DFT results

The (10-10) surface plane of ordered Hg0.5Zn0.5Se [#186] (10.8 Å film) was studied in PBEsol, where its calculated Eg^dir equals 0.536 eV.

A 2D sheet of 2H-molybdenum ditelluride (2 layers) was studied in HSE06@PBE, where its calculated Eg^dir equals 1.597 eV. In the lab, bulk MoTe2 (P63/mmc) shows a smallest direct gap of 1.03 eV (room-temperature photoluminescence).

galena (lead sulfide) [#225] was studied in HSEsol, where its calculated Eg^dir equals 0.646 eV. Experimentally, it has a smallest direct gap of 0.41 eV (rocksalt, 300 K, direct).

Within PBE0@PBE, the (010) surface plane of ordered Ga0.5Al0.5N [#8] (4.8 Å film) is found to have a calculated Eg^dir of 3.521 eV.

Within AM05, the (110) surface plane of ordered Sn0.5Ge0.5 [#216] (8.8 Å film, hydrogen-capped) is found to have a calculated Eg^dir of 0.612 eV.

SnGe2Se3 [#156] was studied in HSE06 (remark: doubtful: the gap is so narrow that the bands may be crossed or inverted), where its calculated Eg^dir equals 0.052 eV.

Within PBEsol, the (001) surface of TiGe2O6 [C2] (11.6 Å film) (remark: doubtful: the cells may differ in a second way, such as a distortion that only some of them made, so their differences needn't come from the stated change) is found to have a calculated Eg^dir of 3.495 eV.

Within PBEsol, the (100) surface of α-CsHF2 [I4/mcm] (15.3 Å film) is found to have a calculated Eg^dir of 6.407 eV.

The (001) surface of beta-TaNO [P21/c] (10.2 Å film) was studied in PBE0@PBE, where its calculated Eg^dir equals 3.803 eV. As measured, bulk TaNO (P21/c) has a smallest direct gap of 2.67 eV (powder, optical).

MgSnO2 [#11] was studied in HSE06+D3(BJ), where its calculated Eg^dir equals 3.105 eV.

A sheet of InGaSSe [R3m] (4 layers) was studied in HSE06@PBE, where its calculated Eg^dir equals 1.150 eV.

Within HSE06@PBE, the (110) surface plane of K2HgO2 [#139] (8.3 Å film) is found to have a calculated Eg^dir of 3.798 eV.

The (110) surface plane of B2 potassium iodide (9.2 Å film) was studied in PBE+D4, where its calculated Eg^dir equals 2.971 eV. When bulk KI (Fm-3m) is measured, the band gap is 6.3 eV.

Within HSE06, the (001) surface plane of B1 scandium nitride (11.3 Å film) is found to have a calculated Eg^dir of 0.999 eV. As measured, bulk ScN (rock-salt, Fm-3m) has a smallest direct gap of 2.1 eV.

The (11-20) surface plane of GaBN2 [#156] (4.3 Å film) was studied in HSE06@PBE, where its calculated Eg^dir equals 2.768 eV.

The (11-20) surface plane of Ge2Si [#156] (5.9 Å film, hydrogen-capped) was studied in HSE06@PBE, where its calculated Eg^dir equals 2.138 eV.

Within HSE06@PBE, the (010) surface plane of ordered Ge0.5Si0.5O2 [#65] (12.3 Å film) is found to have a calculated Eg^dir of 4.269 eV.

Within PBE+D3(BJ), a 2D sheet of SbGaSe2Te [#160] (1 layer) (remark: doubtful: the gap is so narrow that the bands may be crossed or inverted) is found to have a calculated Eg^dir of 0.967 eV.

Within PBE, the (010) surface plane of ordered Hf0.5Ti0.5O2 [#11] (3.8 Å film) is found to have a calculated Eg^dir of 4.176 eV.

Within PBEsol, the (101) surface plane of TlGaTe2 (thallium gallium telluride) [#140] (7.9 Å film) is found to have a calculated Eg^dir of 1.109 eV.

Within HSE06@PBE, the (10-10) surface plane of InGaS3 [#155] (5.5 Å film) is found to have a calculated Eg^dir of 3.028 eV. Experiment gives bulk InGaS3 (P61) a band gap of 2.73 eV (imaging spectroscopic ellipsometry).

Within r2SCAN, the (100) surface plane of tetragonal hafnium oxide (8.9 Å film) is found to have a calculated Eg^dir of 3.839 eV. When bulk HfO2 (monoclinic, P21/c) is measured, the smallest direct gap is 5.61 eV (powder, 300 K, diffuse reflectance).

Within HSEsol, a 2D sheet of NaBiCl4 (sodium tetrachlorobismuthate) [#12] (1 layer) is found to have a calculated Eg^dir of 3.933 eV.

The (0001) surface plane of InCu3O2 [#166] (6.5 Å film) was studied in PBEsol, where its calculated Eg^dir equals 0.896 eV.